LiNO2·H2O (P21/c): theory against experiment

Volume: calculated: r2SCAN+rVV10 9.77 Å³/atom; optB88-vdW 10.15 Å³/atom; rev-vdW-DF2 10.14 Å³/atom; r2SCAN+D4 9.94 Å³/atom | experiment: 10.53 Å³/atom (diffraction)
Formation energy: calculated: r2SCAN+D4 -1.04 eV/atom; r2SCAN+rVV10 -1.049 eV/atom | experiment: -676.1 kJ/mol for LiH2NO3, or -1.001 eV/atom (formation enthalpy, 298.15 K, National Bureau of Standards evaluation of thermochemical measurements)